We ran RPBE on CdTiN2 [R-3m] and found that its harmonic mean of the directional hole effective masses is 0.327 mₑ.
When Ga5PAs4 [R3m] is calculated with PET-OMat-S (machine-learned potential) (remark: without LO-TO splitting), the highest phonon wavenumber at q = 0 (without LO–TO splitting) is 343 cm-1.
When Ni [Fm-3m] is calculated with r2SCAN, the volume is 10.5 Å^3/atom. In experiments on Ni (Fm-3m), the volume is 10.94 Å³/atom (diffraction).
When W2MoO9 [No. 164] (uniaxial strain ε = -1.5% along [0001]) is calculated with HSE06@PBE, the calculated smallest direct gap is 2.154 eV.
We ran LDA on β-Zr2N2S (ε = +3% along [1-100], all other strain components zero) and found that its CBM effective mass is 0.44 mₑ.
We ran PBEsol on NaYZr2O6 [No. 25] (fixed NaLaZr2O6 cell) and found that its avg. NN distance rNN is 2.097 Å and its average distance from the Y site to its 8 nearest neighbors is 2.543 Å.
When HfSiO4 [No. 150] is calculated with r2SCAN, the volume is 20.0 Å^3/atom. When HfSiO4 (I41/amd) is measured, the volume is 10.73 Å³/atom (diffraction).
When K4AsF [No. 166] is calculated with PBE, the formation energy is -1.10 eV per atom.
We ran PBE on HfMoN2 [No. 164] (biaxial ε∥ = -2%, (11-20) plane) and found that its a is 2.929 Å, its lattice constant c is 5.679 Å, its theoretical density is 11.70 g/cm³, its avg. NN distance rNN is 2.206 Å, its minimum distance from Hf to its nearest neighbors is 2.233 Å and its distance from Hf to its farthest first-shell neighbor is 2.240 Å.
When TiMo2C3 [No. 187] (biaxial ε∥ = +1.5%, (0001) plane) is calculated with PBEsol, the electronic density of states near the Fermi level (within about 0.4 eV) is 0.461 states/eV per atom.
We ran r2SCAN on SnO2 [Fddd] and found that its volume is 23.0 Å^3/atom. Experimentally, SnO2 (P42/mnm) has a volume of 11.92 Å³/atom (diffraction).
When Mn2CoNi [No. 47] (at 12 GPa) is calculated with MEAM (force field), the volume is 10.9 Å^3/atom.
When TaNbW2S8 [No. 187] is calculated with vdW-DF-C09, the formation energy is -1.29 eV per atom.
When Ga8Te3Se3S2 [No. 8] is calculated with PBE+D3(BJ), the calculated smallest direct gap is 0.650 eV.
We ran CHGNet 0.3.0+D3(BJ) (machine-learned potential) on Ta3N5 [No. 63] (biaxial ε∥ = -2.4%, (001) plane) and found that its volume is 12.6 Å^3/atom. When unstrained Ta3N5 (Cmcm) is measured, the volume is 12.82 Å³/atom (diffraction).
We ran PBE on Y2Re2AlSb [Amm2] (remark: doubtful: it includes the strain energy of another functional's geometry) and found that its formation energy is -0.26 eV per atom.